formula & symmetry & system & functional & remark & result & lab value \\
\hline
half-Heusler TiNiSn & F-43m & - & PET-OMat-S (machine-learned potential) & - & Tr(κ$_{L}$)/3 at 300 K 14.28 W/(m K); κ$_{l}$,avg (300 K, no isotope scattering) 14.93 W/(m K) & thermal conductivity 7 W/(m K) (half-Heusler, 298 K, as cast, total) \\
trigonal AlSc$_{2}$N$_{3}$ & P$\bar{3}$m1 & +1% biaxial strain in the (10-10) plane & PET-OMat-S (machine-learned potential) & - & Tr(κ$_{L}$)/3 at 300 K 14.37 W/(m K); basal-plane (⊥ c) lattice thermal conductivity at T = 300 K 14.32 W/(m K); c-axis lattice thermal conductivity at 300 K 14.48 W/(m K); κ$_{l}$,avg (300 K, no isotope scattering) 14.38 W/(m K) & - \\
orthorhombic Al$_{2}$InP$_{3}$ & Imm2 & - & PET-OMAD-S+D3(BJ) (machine-learned potential) & - & Tr(κ$_{L}$)/3 at 300 K 26.66 W/(m K); κ$_{l}$,avg (300 K, no isotope scattering) 26.71 W/(m K) & - \\
antifluorite Li$_{2}$S & Fm$\bar{3}$m & - & PET-OMAD-S (machine-learned potential) & - & Tr(κ$_{L}$)/3 at 300 K 11.71 W/(m K); κ$_{l}$,avg (300 K, no isotope scattering) 12.16 W/(m K) & - \\
InP & - & - & GGA-PBEsol & - & Tr(κ$_{L}$)/3 at 300 K 62.53 W/(m K); κ$_{l}$,avg (300 K, no isotope scattering) 63.20 W/(m K) & thermal conductivity 68 W/(m K) (cubic, 300 K) \\
tetragonal ordered ZnSe$_{0.5}$Te$_{0.5}$ & P$\bar{4}$m2 & - & PET-MAD-S 1.6 (machine-learned potential) & - & Tr(κ$_{L}$)/3 at 300 K 15.63 W/(m K); basal-plane (⊥ c) lattice thermal conductivity at T = 300 K 15.66 W/(m K); c-axis lattice thermal conductivity at 300 K 15.57 W/(m K); κ$_{l}$,avg (300 K, no isotope scattering) 16.34 W/(m K) & - \\
rhombohedral ordered In$_{0.5}$Ga$_{0.5}$N & R3m & - & PET-OMat-S (machine-learned potential) & - & Tr(κ$_{L}$)/3 at 300 K 65.45 W/(m K); basal-plane (⊥ c) lattice thermal conductivity at T = 300 K 66.98 W/(m K); c-axis lattice thermal conductivity at 300 K 62.40 W/(m K); κ$_{l}$,avg (300 K, no isotope scattering) 68.48 W/(m K) & - \\
rhombohedral ordered CuIn$_{0.5}$Ga$_{0.5}$O$_{2}$ & R$\bar{3}$m & - & PET-OMat-S+D3(BJ) (machine-learned potential) & doubtful & Tr(κ$_{L}$)/3 at 300 K 10.85 W/(m K); basal-plane (⊥ c) lattice thermal conductivity at T = 300 K 9.127 W/(m K); c-axis lattice thermal conductivity at 300 K 14.29 W/(m K); κ$_{l}$,avg (300 K, no isotope scattering) 10.96 W/(m K) & - \\
rhombohedral ordered Al$_{0.5}$In$_{0.5}$N & R$\bar{3}$m & - & PET-OMat-S+D3(BJ) (machine-learned potential) & - & Tr(κ$_{L}$)/3 at 300 K 8.391 W/(m K); basal-plane (⊥ c) lattice thermal conductivity at T = 300 K 8.999 W/(m K); c-axis lattice thermal conductivity at 300 K 7.177 W/(m K); κ$_{l}$,avg (300 K, no isotope scattering) 8.398 W/(m K) & - \\
zinc-blende ZnO & - & at 2 GPa & PET-MAD-S 1.6+D3(BJ) (machine-learned potential) & - & Tr(κ$_{L}$)/3 at 300 K 63.66 W/(m K); κ$_{l}$,avg (300 K, no isotope scattering) 72.98 W/(m K) & ZnO (P63mc) at ambient pressure: thermal conductivity 60 W/(m K) (300 K) \\
calcite CaCO3 & R-3c & +1.6% biaxial strain in the (0001) plane & PET-OMAD-S (machine-learned potential) & - & Tr(κ$_{L}$)/3 at 300 K 3.326 W/(m K); basal-plane (⊥ c) lattice thermal conductivity at T = 300 K 3.278 W/(m K); c-axis lattice thermal conductivity at 300 K 3.422 W/(m K); κ$_{l}$,avg (300 K, no isotope scattering) 3.341 W/(m K) & unstrained CaCO3 (R-3c): thermal conductivity 0.046 W/(cm K) (single crystal, in the basal plane, at 273 or 293 K); unstrained CaCO3 (calcite, R-3c): thermal conductivity 3.4 W/(m K) (295 K), thermal conductivity 5.5 W/(m K) (along c, 273 K) \\
BN & F-43m & +2% biaxial strain in the (110) plane & PET-OMat-S (machine-learned potential) & - & Tr(κ$_{L}$)/3 at 300 K 599.0 W/(m K); κ$_{l}$,avg (300 K, no isotope scattering) 1232 W/(m K) & unstrained BN (cubic, F-43m): thermal conductivity 760 W/(m K) (300 K) \\